First-principles data

compound & symmetry & system & method & remark & result & experiment \\
\hline
indium(II) sulfide & - & 2D sheet, -1% in-plane biaxial strain & HSE06@PBE & - & theoretical VBM–CBM gap 2.74 eV & - \\
Nb2PbCaO6 & P4/mmm & - & DFT-LDA & - & volume 12.6 Å^3/atom & - \\
cubic perovskite barium zirconium oxide & - & - & GW (G₀W₀@LDA) & - & theoretical VBM–CBM gap 4.91 eV & band gap = 5.0 eV (perovskite, powder, optical spectroscopy) \\
ordered Ge0.25Si0.75O2 & C2/m & - & GGA-PBE & - & orientationally averaged effective hole mass (harmonic average) 1.299 mₑ & - \\
Mo3WNb & Fmm2 & biaxial ε∥ = +1%, (001) plane & revPBE & - & theoretical VBM–CBM gap 0.00 eV & - \\
Ta2LuScO8 & P2 & - & GGA-PBE & - & average electron effective mass 1.86 mₑ & - \\
AlNdGe & I4_1md & biaxial ε∥ = -1.2%, (001) plane & DFT-LDA & - & cell length a 4.113 angstrom; c lattice constant 14.73 angstrom; mass density 6.500 g/cm³; average nearest-neighbour interatomic distance 2.656 angstrom; minimum distance from Nd to its nearest neighbors 3.144 angstrom; distance from neodymium to the furthest atom in its first coordination sphere 3.229 angstrom & unstrained AlNdGe (tetragonal LaPtSi type, I41md): a = 4.224, c = 14.624 Å (4.8 K, single crystal neutron diffraction) \\
Zn6S2Se3Te & P3m1 & - & PET-OMAD-S+D3(BJ) (machine-learned potential) & - & ΔEf -0.61 eV/atom & - \\
LuGaAl2O6 & Cm & - & GGA-PBEsol & doubtful & orientationally averaged effective hole mass (harmonic average) 2.414 mₑ & - \\
InAu & P4/mmm & - & rSCAN & - & electronic density of states near the Fermi level (within about 0.2 eV) 0.249 states/eV per atom; average electron speed at the Fermi level 13.84 10⁵ m/s & - \\
Cu2Na & Fd-3m & keeping the NaPt2 lattice & r²SCAN & - & K0 31 GPa & - \\
Fe3TiLi4O8 & C2/m & - & PBE+U & - & volume 9.5 Å^3/atom & - \\
magnesium monoxide & F-43m & - & GGA-PBE & - & mass density 2.737 g/cm³; average nearest-neighbour interatomic distance 1.995 angstrom; cell length a 4.607 angstrom; shortest distance between magnesium and a neighbouring atom 1.995 angstrom & MgO (periclase, Fm-3m): density = 3.58 g/cm³ (298 K) \\
In2Au2O3S3 & C2 & - & GGA-PBEsol & - & minimum distance from O to its nearest neighbors 2.067 angstrom; distance from oxygen to the furthest atom in its first coordination sphere 2.243 angstrom & - \\
WMoO6 & Pmc21 & - & r²SCAN+rVV10 & doubtful: it includes the strain energy of another functional's geometry & ΔEf -2.15 eV/atom & - \\
InTlCs2F6 & Fm-3m & keeping the Cs2TlFeF6 lattice & GGA-PBE & - & theoretical VBM–CBM gap 3.74 eV & - \\